Computed values

Crystal & Space group & System & observed & Functional & Result \\
\hline
kravtsovite (PdAg$_{2}$S) & - & - & a = 7.984, b = 5.926, c = 5.745 Å (powder X-ray diffraction, on the paper's own axes) & r2SCAN meta-GGA & lattice parameter a 8.043 Å; b lattice parameter 5.811 Å; c 5.951 Å; density 8.458 g/cm^3; mean nearest-neighbour (NN) spacing 2.454 Å \\
CV$_{2}$ & P$\bar{3}$m1 & under uniaxial strain of +2.4% in the [0001] direction, other dimensions fixed & - & r2SCAN meta-GGA & mean nearest-neighbour (NN) spacing 2.026 Å; minimum first-shell coordination distance d$_{min}$ of C 2.026 Å; maximum first-shell C–neighbour separation r$_{max}$ 2.026 Å \\
Pb$_{7}$Se$_{3}$Te$_{4}$ & R$\bar{3}$m & uniaxially strained by +1.6% along [0001] & - & HSE06 hybrid DFT & calculated minimum direct band gap 1.043 eV \\
Nb$_{2}$RuIrO$_{8}$ & Imm2 & - & - & r2SCAN meta-GGA & ΔH$_{f}$ -2.08 eV/atom \\
ordered NiGe$_{0.5}$Si$_{0.5}$ & P2$_{1}$ & - & - & MACE-MPA-0 (machine-learned potential) & ΔH$_{f}$ -0.31 eV/atom \\
KNaThCl$_{6}$ & Cm & - & - & N12-SX & calculated minimum direct band gap 6.785 eV \\
NbIr$_{2}$Co & Cmcm & - & - & DFT (PBEsol) & N(E) within ~0.2 eV of E$_{F}$ 0.543 states/eV per atom \\
Sr$_{3}$MnBi$_{2}$O$_{9}$ & P$\bar{3}$m1 & - & - & r2SCAN meta-GGA & atomic volume 14.1 Å³ per atom \\